Task: estimate the DFT (r2SCAN) result for the neutral H interstitial (H_i) in Ga5AlAs2Sb4 in #8 (supercell of 36 atoms).
Answer: calculated highest occupied to lowest unoccupied eigenvalue gap 0.000 eV and calculated largest eigenvalue gap in the neighborhood of the Fermi level 0.204 eV

Task: estimate the hybrid DFT (HSE06) result for Al replacing Si (Al_Si) in La3Pd2Si2N3 in #139 (1-in-10 replacement).
Answer: electronic density of states near the Fermi level (within about 0.4 eV) 0.264 states/eV per atom

Q: What does hybrid DFT (HSE06) give for a neutral S vacancy (site 4 of 4) in Cd4ZnS4Te in Imm2 (30-atom cell, from the pure elements) (remark: doubtful: it includes the strain energy of another functional's geometry)?
A: The formation energy is 3.10 eV.

Q: What does DFT (r2SCAN) give for the yttrium cobalt silicide YCoSi in #129?
A: The formation energy is -0.72 eV per atom.

Task: estimate the DFT (r2SCAN) result for Cu replacing Rh (Cu_Rh) (site 1 of 2) in calcium rhodium nickel boride Ca2Rh4NiB4 in #69 (1-in-12 replacement).
Answer: a-axis length 5.432 angstrom, length of lattice vector b 9.460 angstrom, c 11.14 angstrom, mean distance between the dopant and its 4 nearest neighbours 2.197 angstrom and lattice volume change on a per-atom basis -0.129 %

Q: What does DFT (r2SCAN) give for the magnesium palladium arsenide Mg2Pd3As2 in #12?
A: The formation energy is -0.56 eV per atom.

Task: estimate the vdW-DF3-opt1 result for Pd substituting for Au in Y5Ru2Au in Fmmm (1 in 4).
Answer: electronic density of states near the Fermi level (within about 0.4 eV) 0.800 states/eV per atom

Q: What does DFT-LDA give for neutral interstitial Ta (Ta_i) in VTaCSi in #164 (supercell of 32 atoms)?
A: The electronic density of states near the Fermi level (within about 0.4 eV) is 0.487 states/eV per atom.

Task: estimate the HISS result for La9Ru4In5 in I4/mmm.
Answer: electronic density of states near the Fermi level (within about 0.4 eV) 0.461 states/eV per atom

Task: estimate the DFT (PBEsol) result for a neutral Au vacancy (V_Au) (site 3 of 3) in intermetallic Sr2Au3Ag in #8 (supercell of 24 atoms).
Answer: electronic density of states near the Fermi level (within about 0.4 eV) 0.335 states/eV per atom

Q: What does r2SCAN+SOC give for a (10-10)-oriented surface of titanium rhodium arsenide TiRhAs in #189 (5.6 Å thick) (remark: doubtful: it includes the strain energy of another functional's geometry)?
A: The γ_surf is 1.96 J/m2.

Q: What does r2SCAN+D3(BJ)-ATM give for a (11-20)-oriented surface of sodium lithium strontium phosphide Na2Li2SrP2 in #166 (4.4 Å thick)?
A: The IP is 2.91 eV.

Q: What does DFT (r2SCAN) give for La2OSeF2 in #166?
A: The a-axis length is 4.154 angstrom and the c is 44.63 angstrom.
In experiments on La2OSeF2 (R-3m), a = 4.181, c = 44.782 Å (single crystal, single-crystal X-ray diffraction).

Q: What does DFT (PBEsol) give for Zn replacing Ga (Zn_Ga) (site 2 of 3) in indium gallium aluminum arsenide In3Ga3AlAs7 in #8 (1-in-9 replacement) (remark: doubtful)?
A: The substitutional energy is 0.59 eV.

Q: What does r2SCAN+D3(BJ) give for the Ca2GeS4 (001) surface in #70 (3.8 Å thick)?
A: The conduction band minimum below the vacuum level is 3.38 eV.

Task: estimate the DFT (PBEsol) result for Ti replacing Hf (Ti_Hf) in a sheet of hafnium sulfide HfS2 (Ti doping level: 11.1%).
Answer: IP 6.23 eV